crystal; symmetry; case; observed; theory; remark; result
IrNiSi4 (iridium nickel silicide); R-3m; -; -; PET-OMat-S (machine-learned potential); without LO-TO splitting; ω_max(Γ) 389 cm-1
low quartz (SiO2); -; uniaxially strained by -1.2% along [0001]; -; non-SCC DFTB (tight binding); -; "strain energy per atom 0.391 meV/atom; σ_uniaxial (tensile > 0) -0.842 GPa"
Sn2GeSi; R3m; P = 1.5 GPa; -; GFN1-xTB (tight binding); -; average volume per atom 27 Å³/atom
ZrPbS; P4/nmm; -; -; GGA-PBE; -; average volume per atom 23 Å³/atom
TiAsCl; P3m1; +3% (0001) biaxial strain; -; PBE+D3(BJ); without LO-TO splitting; ω_max(Γ) 311 cm-1
Zn2Cd2S3Se; P3m1; uniaxially strained by +1% along [0001]; -; GGA-PBEsol; -; average volume per atom 23 Å³/atom
Hg4S3Se; P3m1; -; -; r²SCAN; -; "theoretical density 7.539 g/cc; mean nearest-neighbor separation 2.582 Å; unit cell dimension a 4.236 Å; cell parameter along the c axis 13.86 Å; mean distance d_avg of the 4 nearest atoms from the Hg site 2.596 Å"
TiMo4Cr3N8; P3m1; -4.5% biaxial strain in the (0001) plane; -; LDA; -; average DOS within approximately ±0.4 eV of the Fermi level 0.478 states/eV per atom
CdI2 (cadmium iodide); -; 2D slab, +0.75% in-plane biaxial strain; -; WC; -; frequency of the lowest Γ-point optical mode (negative values denote imaginary frequencies) 55.10 cm-1
ScAl3C3 (scandium aluminum carbide); P6_3/mmc; uniaxially strained by -1% along [0001]; -; r²SCAN; without LO-TO splitting; ω_max(Γ) 865 cm-1
CoRh2O4; Fd-3m; -0.75% biaxial strain in the (001) plane; -; PET-OMat-S (machine-learned potential); -; average volume per atom 11 Å³/atom
TaWCo4 intermetallic; F-43m; -; -; PET-OMat-S (machine-learned potential); -; "isotropic shear modulus μ (Hill approximation) 118.6 GPa; isotropic Young's modulus in the Voigt–Reuss–Hill (VRH) scheme 304.0 GPa; C11 368.2 GPa; C12 163.9 GPa; C44 131.1 GPa; ν (Hill average) 0.282"
GaAlO3 (gallium aluminum oxide); R32; -1.2% (10-10) biaxial strain; -; MACE-MPA-0 (machine-learned potential); -; average volume per atom 9 Å³/atom
Bi2ScFeO6 (bismuth scandium iron oxide); R3; +2% (11-20) biaxial strain; -; GGA-PBEsol; -; "maximum site-projected spin moment 3.938 Bohr magnetons; strain energy per atom 4.436 meV/atom; mean in-plane stress σ∥ (positive = tensile) 2.914 GPa"
KO3Cl phase II; R3m; -; KO3Cl (P21/m): highest zone-centre phonon 982 cm⁻¹ (Raman); GGA-PBEsol; without LO-TO splitting; ω_max(Γ) 898 cm-1
sphalerite (ZnS); -; under uniaxial strain of +1% in the [110] direction, other dimensions fixed; -; r2SCAN+D3(BJ); -; "strain energy per atom 0.563 meV/atom; σ_uniaxial (tensile > 0) 1.397 GPa"
NbMo2CrN4; P2/m; +2.25% uniaxial strain along [100], other dimensions held; -; GGA-PBEsol; -; "mean nearest-neighbor separation 2.129 Å; shortest Mo nearest-neighbour distance 2.139 Å; longest Mo–X distance (X = first-shell neighbor) 2.217 Å"
InGaAlAs3; Cm; -; -; GGA-PBE; -; computed lowest direct bandgap 0.326 eV
Ni2SeO; P4/mmm; -; -; CHGNet 0.3.0 (machine-learned potential); without LO-TO splitting; ω_max(Γ) 380 cm-1
RbNb2O5 (rubidium niobium oxide); Cmmm; -; -; r²SCAN; -; formation enthalpy -2.8 eV/atom
MgGeP2; I-42d; on the lattice of MgSiP2; unstrained MgGeP2 (sphalerite, F-43m): band gap 2.0 eV; HSE06@PBE; -; computed Eg 1.8 eV
GeSi2C2Sn; P3m1; -; -; rev-vdW-DF2; -; average DOS within approximately ±0.2 eV of the Fermi level 0.122 states/eV per atom
Ta5NbV2C8; P2/m; +1.5% uniaxial strain along [100]; -; SCAN; -; average DOS within approximately ±0.4 eV of the Fermi level 0.378 states/eV per atom
TaSi2C3; P3m1; -1.6% biaxial strain in the (0001) plane; -; optB88-vdW; -; average DOS within approximately ±0.4 eV of the Fermi level 0.216 states/eV per atom
CoNi4Si10; I4/mmm; +0.5% biaxial strain in the (001) plane; -; GGA-PBE; -; computed Eg 0.0 eV
Cd2SSe; P3m1; -; -; GLLB-SC; -; electron band mass 0.13 m0
altaite (PbTe); -; under uniaxial strain of +2% in the [001] direction, other dimensions fixed; unstrained PbTe (Fm-3m): band gap 0.32 eV (298 K); GLLB-SC; -; computed Eg 1.6 eV
SnSi2Ge3; I-4m2; +2% (001) biaxial strain; -; PET-OMat-S (machine-learned potential); without LO-TO splitting; ω_max(Γ) 359 cm-1
B4N3As; Imm2; -; -; PBE+D3(BJ); -; average volume per atom 11 Å³/atom
TiPd2Mg intermetallic; P4/mmm; -; -; MACE-MPA-0 (machine-learned potential); -; formation enthalpy -0.6 eV/atom
FeCo4Ni3 intermetallic; P3m1; strained +3.6% in shear between [11-20] and [1-100]; -; GGA-PBEsol; -; "mean nearest-neighbor separation 2.413 Å; shortest Ni nearest-neighbour distance 2.414 Å; longest Ni–X distance (X = first-shell neighbor) 2.490 Å"
NaV2O5 (sodium vanadium oxide); Pmmn; initial space group: Pmn21; -; r²SCAN; -; "maximum site-projected spin moment 0.581 Bohr magnetons; relative energy vs. the Cmcm polymorph -39.99 meV/atom"